Computed values

| Compound | Symmetry | Case | Theory | Remark | Theoretical smallest direct gap [eV] | measured |
|---|---|---|---|---|---|---|
| layered alpha-LiAlO2 | - | under uniaxial strain of -1.5% in the [0001] direction | r²SCAN+D4 | - | 7.598 | - |
| zinc-blende AlP | #216 | uniaxial ε_[001] = +2%, ε⊥ = 0 | GGA-PBEsol | - | 2.952 | unstrained AlP (F-43m): smallest direct gap 3.6 eV (298 K, at zone centre) |
| wurtzite SiC | - | (11-20) biaxial strain, ε∥ = +1.6%, ε⊥ = 0 | PBE0 | - | 5.762 | unstrained SiC (3C, F-43m): smallest direct gap 6.0 eV (298 K) |
| RbLaO2 | #166 | - | DFT-LDA | - | 3.196 | - |
| YScGa2N4 | #99 | keeping the YScIn2N4 lattice | HSE03 | - | 0.911 | - |
| alpha-GeTe | - | biaxial ε∥ = -2%, (0001) plane | HSE06 hybrid DFT | doubtful: the step to a band edge, which was taken from another method's bands, may not hold here | 0.635 | - |
| LaSF | #129 | biaxial ε∥ = +1.5%, (001) plane | PBE0@PBE | - | 3.304 | unstrained LaSF (P4/nmm): band gap 2.8 eV (optical absorption edge) |
| CaCN2 | #166 | under 4 GPa | HSE06@PBE | - | 5.744 | - |
| LiZnF3 | #221 | - | GGA-PBEsol | - | 5.444 | - |
| rock-salt NaCl | - | biaxial ε∥ = +1.5%, (001) plane | HSE06 hybrid DFT | - | 6.502 | unstrained NaCl (NaCl structure, Fm-3m): band gap 8.6 eV |
| wurtzite GaN | - | biaxial ε∥ = -1.5%, (0001) plane | GGA-PBEsol | - | 1.954 | unstrained GaN (wurtzite, P63mc): band gap 3.4 eV (optical) |
| 3R-AgInO2 | - | biaxial ε∥ = +0.5%, (0001) plane | GGA-PBE | - | 0.905 | unstrained AgInO2 (3-layer polytype, R-3m): smallest direct gap 3.0 eV (powder, diffuse reflectance) |
| antifluorite Na2O | - | - | GW (G₀W₀@PBE) | - | 3.698 | - |
| NaNbN2 | #166 | - | SCAN | - | 1.680 | - |
| alpha-Mg3Sb2 | - | under 1 GPa | r²SCAN+rVV10 | - | 1.670 | - |
| wurtzite ZnSe | #186 | - | GW (G₀W₀@PBE) | - | 2.448 | band gap 2.87 eV (at 15 K, by transmission spectroscopy, on a single crystal) |
| β-Li3Sb | - | under +5.4% shear between [001] and [110] | GW (G₀W₀@LDA) | - | 2.769 | Li3Sb (Fm-3m): smallest direct gap 3.1 eV (film, optical) |
| AlBP2 | P3m1 | +3% uniaxial strain along [1-100] | GW (G₀W₀@PBE) | - | 1.738 | - |
| MgZn2O3 | #139 | uniaxial ε_[001] = -2.25%, ε⊥ = 0 | DFT-LDA | - | 3.223 | MgZn2O3 (alloy, P63mc): band gap 3.99 eV (film, optical transmission) |
| CdMgSSe | #160 | - | PW91 | - | 1.587 | - |
| luzonite Ga0.75Al0.25As | #215 | - | HSE06@PBE | - | 1.560 | Ga0.75Al0.25As (alloy, F-43m): band gap 1.81 eV (film, 300 K, direct, reflectivity) |
| NaInSe2 | R-3m | -3.6% biaxial strain in the (0001) plane | DFT-LDA | - | 1.060 | - |
| AlBAs2 | #115 | under uniaxial strain of +1% in the [100] direction | optB88-vdW | - | 0.754 | - |
| Na2HgO2 | #139 | - | DFT-LDA | - | 1.683 | - |
| antifluorite Li2Te | - | - | GW (G₀W₀@LDA) | - | 4.534 | - |
| GaAlAs2 | I-42d | on the lattice of GaAlP2 | HSE06@PBE | - | 1.850 | - |
| Al2PN | #160 | - | PBE0 | - | 0.870 | - |
| 1T-SnSSe | - | biaxial ε∥ = +2%, (0001) plane | DFT-LDA | - | 0.532 | - |
| LiO3Br | R3m | - | LAK | - | 4.248 | - |
| marcasite-type OsP2 | - | - | PBE0 | - | 2.520 | - |
| tetragonal PbTiO3 | P4mm | +2% biaxial strain in the (001) plane | HSE06 hybrid DFT | - | 3.180 | - |
| chalcopyrite AgGaTe2 | - | - | GGA-PBE | - | 0.203 | band gap 1.32 eV (chalcopyrite, direct) |